1. titanium dichloride (TiCl2) (Fmm2), -0.5% isotropic strain within the (010) plane: r²SCAN+D3(BJ) calculated Eg (direct) 1.122 eV
2. GaCu2AsSe4 (I-4): HSE06 calculated Eg (direct) 1.477 eV, 50th-percentile optical transition energy 3.993 eV
3. Bi2CN2O2 (P-3m1), -1.2% isotropic strain within the (10-10) plane: BEEF-vdW calculated Eg (direct) 2.399 eV
4. N-niobium(V) oxide (C2/m), -3.6% isotropic strain within the (001) plane: HSE06 calculated Eg (direct) 3.751 eV, strain energy Es 47.69 meV/atom, half-trace of the in-plane stress tensor (compression negative) -14.88 GPa; vs experiment: unstrained Nb2O5 (orthorhombic, Pbam): band gap = 3.5 eV
5. BaPb2Te3 (P-3m1): B1WC calculated Eg (direct) 1.812 eV
6. Mo4ZrHfO16 (Pm), (001) biaxial strain, ε∥ = +1.6%, ε⊥ = 0: HSE06 calculated Eg (direct) 4.871 eV
7. Hg2Pb3Se2Te3 (R3m): TASK calculated Eg (direct) 0.777 eV
8. molybdenum hexafluoride (MoF6) (Pnma), -0.75% [001] uniaxial strain: GW (G0W0 from r²SCAN) calculated Eg (direct) 7.603 eV
9. Ga2Te5 (C2/c): rVV10 calculated Eg (direct) 0.473 eV; vs experiment: Ga2Te5 (I4/m): smallest direct gap = 1.36 eV (film, optical absorption corrected for scattering)
10. WMoTl2CaO8 (R3m): HSE06 calculated Eg (direct) 4.604 eV
11. TiPb2O4 (I4/mmm), P = 12 GPa: GW (G0W0 from PBEsol) calculated Eg (direct) 2.199 eV
12. ScInBrI3 (P1), at the lattice parameters of AuScBrI3: r²SCAN0+SOC calculated Eg (direct) 2.672 eV
13. AgScS2 (P3m1): HSE06 calculated Eg (direct) 3.067 eV, modulus of rigidity (Hill average) 23.46 GPa, isotropic Young's modulus in the Voigt–Reuss–Hill (VRH) scheme 63.39 GPa, stiffness matrix element C11 112.7 GPa, stiffness matrix element C12 44.51 GPa, stiffness matrix element C13 51.15 GPa
14. zincblende cadmium selenide, +2.25% strain along [111], no Poisson relaxation: DD-RSH-CAM calculated Eg (direct) 1.440 eV; vs experiment: unstrained CdSe (zincblende, F-43m): band gap = 1.67 eV
15. Ga6Se5S (P3m1): HSE06+D3(BJ) calculated Eg (direct) 1.894 eV
16. CdPb4S3Se2 (I4mm): HSE06 calculated Eg (direct) 1.089 eV